Computed values

Cd5Hg2S6Se (Imm2), +1% uniaxial strain along [100]
functional: r²SCAN-L
theoretical minimum direct energy gap: 0.552 eV

Ta5Nb3Pt4 (I4mm)
functional: PBEsol
ΔE_f: -0.4 eV per atom

Ga2Se2Te (I4_1md)
functional: LDA
theoretical electronic band gap: 1.5 eV

Pt2RhCu3 (P4/mmm)
functional: PBEsol+DMFT
largest local d moment surviving at long times in the paramagnet: 0.314 μ_B
largest unscreened (instantaneous) d-shell local moment: 1.214 μ_B
mass enhancement m*/m: 1.179

KNaZn2As2 (P-3m1), on the lattice of KNaZn2P2
functional: LDA
theoretical minimum direct energy gap: 0.522 eV

SnSi3 (P-3m1)
functional: SG4
atomic volume: 23 Å³ per atom

CeScSi (I4/mmm), (001)-plane biaxial strain: -3%, cell clamped out of plane
functional: HSE06
net magnetization: 0.6 μ_B/atom

CaF2-type NiSi2, under uniaxial strain of +3% in the [110] direction
functional: vdW-DF2
atomic volume: 15 Å³ per atom
experiment: unstrained NiSi2 (Fm-3m): volume 13.17 Å³/atom (diffraction)

YScInN3 (P3m1), (10-10) biaxial strain, ε = -2.25%
functional: DD-RSH-CAM
theoretical electronic band gap: 2.3 eV

SrAu2Al (R-3m)
functional: PET-MAD-S 1.6 (machine-learned potential)
ΔE_f: -0.7 eV per atom

BiOF (P6_3mc)
functional: optPBE-vdW
ΔE_f: -1.9 eV per atom

TaNb3Ni2 (Amm2), (100) biaxial strain, ε = -2.4%
functional: BEEF-vdW
atomic volume: 16 Å³ per atom

BaPt4Al (F-43m)
functional: HSE06
atomic volume: 19 Å³ per atom

Au2AgPd2Sn (P-4m2)
functional: r2SCAN
ρλ figure of merit for c-axis transport: 15.21 10⁻¹⁶ Ω m²

Ag3NbS2Te2 (C2)
functional: HSE06
remark: without LO-TO splitting
top zone-centre optical mode: 402 cm-1

Ba2CuIn (Fm-3m)
functional: r2SCAN
crystal density: 5.340 g/cm³
mean NN distance: 3.576 Å
cell length a: 8.259 Å
avg. NN distance at the Cu site (8 neighbors): 3.576 Å

In2NAs (P3m1)
functional: PBEsol
atomic volume: 21 Å³ per atom

Ba4CaSc3Sb4 (I-42m)
functional: r2SCAN
atomic volume: 35 Å³ per atom

TlAu2Sb (Pm)
functional: r²SCAN+D3(BJ)
remark: doubtful: it includes the strain energy of another functional's geometry
ΔE_f: 0.0 eV per atom

Ag2GaBS4 (I-4)
functional: PBEsol
CBM effective mass: 0.19 m₀

Ti2NbV2Fe (C2/m), (100) biaxial strain, ε = -1.5%
functional: LDA
remark: doubtful: the average over energy may be far from the value at the Fermi level itself, and can even change the other way
DOS within ~0.2 eV of E_F: 0.895 states/eV per atom

Ag3SO4F (P-43m), under uniaxial strain of -1% in the [110] direction
functional: TM
E(ε) − E(0): 0.112 meV per atom
longitudinal stress in uniaxial tension (+) or compression (−): -0.213 GPa

MgAl2Se4 (I-42m), (001)-plane biaxial strain: +3%, cell clamped out of plane
functional: r2SCAN
static dielectric constant κ: 8

CS2 (Cmce), under an applied pressure of 1.5 GPa
functional: HSE06+D3
lowest ω_opt(Γ) (< 0 if imaginary): 40.17 cm-1